Calculated properties

Task: estimate the r2SCAN result for TeSe [F-43m, #216].
Answer: volume 37.6 Å³ per atom

Q: What does optB88-vdW give for CSe2 [P4_2/mnm, #136] (at 1 gigapascals)?
A: The volume is 27.3 Å³ per atom.

Q: What does r2SCAN give for Ti4GaSn [P-6m2, #187] (under biaxial strain of +1% in the (0001) plane)?
A: The volume is 17.4 Å³ per atom.

Task: estimate the r2SCAN result for Sr3MgFe2O9 [P-3m1, #164] (under biaxial strain of -1.5% in the (0001) plane).
Answer: volume 11.1 Å³ per atom

Q: What does r2SCAN give for LiAgScAlS4 [I-4, #82]?
A: The volume is 21.9 Å³ per atom.

Task: estimate the PBEsol result for RaSb2O6 [P-31m, #162].
Answer: volume 16.3 Å³ per atom

Q: What does PBEsol give for PbBiAsSe5 [P-1, #2]?
A: The volume is 26.7 Å³ per atom.

Q: What does PBEsol give for V8Ge [I4/mmm, #139]?
A: The volume is 13.1 Å³ per atom.

Q: What does r2SCAN give for orthorhombic BaSi2 (under biaxial strain of +1.2% in the (100) plane)?
A: The volume is 29.9 Å³ per atom.
As measured, unstrained BaSi2 (Pnma) has a volume of 29.03 Å³/atom (diffraction).

Q: What does HISS give for YInIr2O7 [Imma]?
A: The volume is 11.3 Å³ per atom.

Task: estimate the PET-OMat-S (machine-learned potential) result for Mg4Pt2Ag [R-3m, #166] (under biaxial strain of -2.4% in the (0001) plane).
Answer: volume 18.0 Å³ per atom

Task: estimate the PBEsol result for Ga2O6BrCl [R3m].
Answer: volume 16.5 Å³ per atom